1. NiFe2 (C2/m): GGA-PBEsol net magnetic moment 0.00 μB/atom
2. Pb2SeTe (P-4m2): GGA-PBE volume 44.9 Å³/atom
3. FeCo9 (Amm2), at 3 GPa: EAM (force field) volume 11.0 Å³/atom
4. LiAsI4 (C2/m): r2SCAN+D3(BJ) (remark: without LO-TO splitting) highest zone-center phonon frequency 252 cm-1
5. V3B4 (Immm), +1% biaxial strain in the (010) plane: PET-MAD-S 1.6 (machine-learned potential) energy relative to the unstrained cell 3.192 meV/atom, mean in-plane stress, positive in tension 6.029 GPa
6. KAgO (I4/mmm): PET-OMAD-S+D3(BJ) (machine-learned potential) volume 20.4 Å³/atom; vs measured: volume 22.40 Å³/atom (diffraction)
7. Zn3S2Se (I-4m2), -1% biaxial strain in the (001) plane: LDA volume 19.5 Å³/atom
8. Ge2BiSb3Te8 (R3m), +1.5% biaxial strain in the (0001) plane, other dimensions held: rev-vdW-DF2 energy relative to the unstrained cell 3.997 meV/atom, mean in-plane stress, positive in tension 1.354 GPa
9. Hg6S2Se3Te (P3m1), +1% biaxial strain in the (0001) plane: r²SCAN lattice constant a 4.398 Å, lattice constant c 21.24 Å, density 7.618 g/cm³, mean distance to the nearest neighbour 2.646 Å, shortest distance from Te to its first shell of neighbours 2.788 Å, longest distance from Te to its first shell of neighbours 2.850 Å
10. Co2PF (R-3m), at 4 GPa: GGA-PBEsol volume 9.8 Å³/atom
11. WMoS2Se2 (P-6m2), +1.2% biaxial strain in the (0001) plane: rev-vdW-DF2 energy relative to the unstrained cell 4.398 meV/atom, mean in-plane stress, positive in tension 2.937 GPa
12. austenitic Ni2MnGa: GGA-PBEsol volume 11.7 Å³/atom